Simulation summary

Task: estimate the SevenNet-l3i5 (machine-learned potential) result for TaFe₂P₂ in P3̄m1, #164.
Answer: average volume per atom 13 A^3/atom

Task: estimate the DFT-HSE06 result for BiNbO₄ in Cmc2₁, #36 (+2% uniaxial strain along [100]).
Answer: average volume per atom 14 A^3/atom
Experiment gives unstrained BiNbO4 (P-1) a volume of 13.55 Å³/atom (diffraction).

Q: What does r2SCAN+rVV10 give for C₅H₄N₂O₂ in P2₁/m, #11?
A: The average volume per atom is 9 A^3/atom.
Experimentally, C5H4N2O2 (P21/m) has a volume of 10.17 Å³/atom (293 K, diffraction).

Task: estimate the r2SCAN+D3(BJ) result for C₈H₁₈N₂Se₄ in C2/m, #12.
Answer: average volume per atom 12 A^3/atom